Calculated properties

Cl1 I1 Sn1 (No. 62) was studied in DFT-HSE06 (remark: doubtful), where its directional harmonic mean hole mass ⟨1/mh*⟩⁻¹ equals 0.610 m₀.
Within DFT-r2SCAN, V2FePt5 (Cmmm) (remark: doubtful) is found to have a calculated electronic band gap of 0.0 eV.
Cs4CrGeBr12 (R-3m) (+3% uniaxial strain along [0001], other dimensions held) was studied in N12, where its net magnetization equals 0.1 μB per atom.
Within mBEEF, Pt3 Ta1 (No. 221) is found to have a cell volume per atom of 15 Å³ per atom. When Pt3 Ta1 (Pmmn) is measured, the volume is 15.39 Å³/atom (diffraction).
Within MS-PBEl, 2H-TaSe2 (No. 194) (under uniaxial strain of +2.4% in the [1-100] direction) is found to have an electronic DOS in a window of about ±0.2 eV centered on the Fermi energy of 0.788 states/eV per atom.
Within PET-OMAD-S+D3(BJ) (machine-learned potential), In5P2AsSb2 (I-4m2) is found to have a formation energy from the elements of -0.1 eV per atom.
Co5 Pd2 (No. 71) (alternating spin-up and spin-down (110) planes) was studied in DFT-r2SCAN (remark: doubtful: it includes the strain energy of another functional's geometry), where its energy relative to the ferromagnetically initialized state equals 292.2 meV per Co atom.
Ba1 Cl4 Sr1 (No. 123) ((110) plane strained biaxially by +1.6%) was studied in DFT-PBEsol, where its effective mass of electrons equals 0.50 m₀.
Within MVS, MgAlInSnO6 (R3) is found to have an effective mass of electrons of 0.30 m₀.
Within rev-vdW-DF2, Hf1 O8 W2 (No. 164) ((0001) plane strained biaxially by +2%) is found to have a cell volume per atom of 16 Å³ per atom.
Within DFT-r2SCAN, O6 Sn1 Y2 Zn1 (No. 12) is found to have a cell volume per atom of 12 Å³ per atom.
Within DFT (LDA), C22H14N2 (P21/c) (at 1 GPa) is found to have an effective mass of electrons of 1.40 m₀.
Co1 Ge4 Pt3 Zr4 (No. 6) was studied in PET-OMat-S (machine-learned potential), where its lowest zone-centre optic mode frequency (negative when imaginary) equals 72.78 1/cm.
As4 Mg2 Si1 Sn1 (No. 82) ((100) plane strained biaxially by -2%) was studied in mTASK, where its photon energy at which the absorption coefficient reaches 10 μm⁻¹ equals 2.877 eV, its 589 nm reflectivity equals 23.90 %, its RI at 589 nm equals 2.913, its k (589 nm) equals 0.000, its RI at 193 nm equals 2.139 and its k (193 nm) equals 2.124.
Within rMS-RPBEl, GaBN2 (P3m1) is found to have a cell volume per atom of 9 Å³ per atom.
Within DFT (LDA), Ca1 In3 (No. 221) is found to have a formation energy from the elements of -0.4 eV per atom.